formula & space group & theory & result & lab value \\
\hline
monoclinic Li$_2$In$_2$SiSe$_6$ & No. 9 & vdW-DF-cx & unit cell dimension a 12.641 Å; lattice parameter b 7.344 Å; cell parameter along the c axis 12.602 Å; beta 110.05 deg & a = 12.621, b = 7.379, c = 12.58 Å (single crystal, 296 K, single-crystal diffraction, on the paper's own axes) \\
monoclinic Li$_2$In$_2$SiS$_6$ & No. 9 & r²SCAN+D4 & unit cell dimension a 12.111 Å; lattice parameter b 7.008 Å; cell parameter along the c axis 12.091 Å; beta 110.21 deg & a = 12.074, b = 7.022, c = 12.08 Å (single crystal, 296 K, single-crystal diffraction, on the paper's own axes) \\
AlB2-type TaB$_2$ & No. 191 & B3LYP & unit cell dimension a 3.099 Å; cell parameter along the c axis 3.348 Å & a = 3.088 Å (AlB2 type, X-ray diffraction) \\
B12 H10 O24 Zn1 & P21/c, No. 14 & r²SCAN+D3 & unit cell dimension a 11.442 Å; lattice parameter b 8.532 Å; cell parameter along the c axis 8.627 Å; beta 102.56 deg & - \\
monoclinic B$_2$S$_3$ & - & vdW-DF-cx & unit cell dimension a 3.895 Å; lattice parameter b 10.740 Å; cell parameter along the c axis 18.721 Å; beta 98.55 deg & - \\
hexagonal LiIO$_3$ & No. 173 & HSE06+D3 & unit cell dimension a 5.392 Å; cell parameter along the c axis 5.001 Å & a = 5.478, c = 5.17 Å (diffraction) \\
cubic CeAl$_2$ & No. 227 & revPBE & unit cell dimension a 8.009 Å & a = 8.06 Å (C15 (Cu2Mg type), diffraction) \\
tetragonal CeB$_4$ & No. 127 & SCAN & unit cell dimension a 7.154 Å; cell parameter along the c axis 4.065 Å & a = 7.202, c = 4.093 Å (tetragonal) \\